Calculated properties

Calculations on Ge$_{3}$Sn$_{4}$ (No. 160) with DFT-r2SCAN (remark: doubtful; metallic, and in good metals electrons carry most of the heat; the lattice part leaves out scattering by electrons, so may be too high) yield a κ$_{L}$ perpendicular to c at 300 K of 13.01 W m-1 K-1 and a κ$_{l}$,avg (300 K, no isotope scattering) of 12.01 W m-1 K-1.
With DFT-r2SCAN, we obtain for ordered Sn$_{0.5}$Ge$_{0.5}$O$_{2}$ (No. 119) (+2% biaxial strain in the (001) plane) (remark: doubtful: two programs disagree under PBEsol) a κ$_{L}$ perpendicular to c at 300 K of 8.742 W m-1 K-1.
With DFT-r2SCAN, we obtain for InGa$_{4}$Al$_{2}$Sb$_{7}$ (No. 160) (remark: doubtful) a κ$_{L}$ perpendicular to c at 300 K of 20.54 W m-1 K-1 and a lattice thermal conductivity κ$_{L}$ along c at 300 K of 12.92 W m-1 K-1.
Calculations on rhombohedral perovskite lanthanum aluminium oxide (-1.2% uniaxial strain along [1-100]) with DFT-r2SCAN (remark: doubtful: the cells may differ in a second way, such as a distortion that only some of them made, so their differences needn't come from the stated change) yield a κ$_{L}$ perpendicular to c at 300 K of 11.51 W m-1 K-1 and a lattice thermal conductivity κ$_{L}$ along c at 300 K of 11.08 W m-1 K-1. Measurements on unstrained LaAlO3 (R-3c) find a thermal conductivity of 0.32 W/(cm K) (single crystal, substrate at superconducting YBCO bolometer operating temperature) and a thermal conductivity of 11.5 W/(m K) (295 K, dc heated bar).